Calculated properties

GGA-PBEsol run on BaSrGeAs2 (P21) finished: hole eff. mass (directional harmonic avg.) = 0.666 mₑ
MEAM (force field) run on MnFe14Co (Cmmm, #65) finished: cell volume per atom = 12 Å3/atom
HSE06 run on Pb3Sn3Se2Te4 (C2/m, #12) finished: computed Eg^dir = 0.361 eV
GGA-PBEsol run on Ru3Ni2 (R-3m, #166), lattice fixed to that of Co3Ni2 finished: total magnetic moment per atom = 0.0 Bohr magnetons per atom
HSE06 run on ZnAl4Sb4S (R3m) finished: computed Eg^dir = 1.084 eV, hole eff. mass (directional harmonic avg.) = 0.232 mₑ
HSE06+D3(BJ) run on ZrPt4Se8Te2 (P3m1, #156), lattice fixed to that of VPt4Se8Te2 finished: DOS within ~0.4 eV of EF = 0.207 states/eV per atom
HSE06 run on CrMo3 (Fm-3m), at 5 GPa finished: bulk modulus = 301 GPa
GGA-PBEsol run on MnNi2Al3 (P4/mmm, #123) (remark: not the ground state) finished: bulk modulus = 161 GPa
PET-OMat-S (machine-learned potential) run on Ru2NiCu5 (P3m1) finished: bulk modulus = 175 GPa
HSE06 run on MnPt2Ga (Fm-3m, #225) (remark: doubtful: it includes the strain energy of another functional's geometry) finished: enthalpy of formation = -0.8 eV/atom
r²SCAN run on Sr8TiRuO12 (R-3, #148) finished: cell volume per atom = 15 Å3/atom
GGA-PBEsol run on In5GaP4Sb2 (Cm, #8) finished: computed bandgap = 0.0 eV
BEEF-vdW run on rutile VO2 (P42/mnm) finished: cell volume per atom = 10 Å3/atom [lab value: volume = 9.77 Å³/atom (diffraction)]
r²SCAN run on Ta3Mo5 (Imm2, #44) finished: maximum first-shell Ta–neighbour separation r_max = 3.241 angstrom
GGA-PBEsol run on Ba4SbTe2I (Cmme, #67) (remark: doubtful: it relaxed to a cell whose proportions differ from the given one's by over 8%) finished: cell volume per atom = 42 Å3/atom
LDA run on Rb2NaNF6 (Fm-3m) finished: enthalpy of formation = -1.8 eV/atom
PET-OMat-S (machine-learned potential) run on ordered In0.8Ga0.2As0.6Sb0.4 (Imm2, #44), +2.25% biaxial strain parallel to (010), zero out-of-plane strain finished: elastic strain energy = 8.378 meV/atom, direction-averaged in-plane stress σip (positive for tension) = 2.255 GPa
r²SCAN run on MnAlGe (Pmmn, #59), 90° spiral magnetic order (remark: doubtful) finished: energy relative to the ferromagnetically initialized state = 110.2 meV per Mn atom
vdW-DF3-opt2 run on Pb4Cu4TeSSe4 (P-1), -2.4% biaxial strain in the (100) plane finished: elastic strain energy = 4.149 meV/atom, direction-averaged in-plane stress σip (positive for tension) = -1.121 GPa
GGA-PBEsol run on ordered GeS1.5Te0.5, nanosheet (remark: doubtful) finished: work function = 5.2 eV
GGA-PBEsol run on ordered Cs0.5K0.5MgSb0.75As0.25 (I4mm, #107) finished: electron effective mass = 0.15 mₑ
rVV10 run on MnIrO4 (P2/m, #10), +2% biaxial strain parallel to (100), zero out-of-plane strain finished: computed bandgap = 0.0 eV
WC run on B4 MgSe, [11-20] axis strained uniaxially by -2.25% finished: cell volume per atom = 27 Å3/atom
SOGGA11 run on TaNb2Si3Ge3 (C2) finished: cell volume per atom = 16 Å3/atom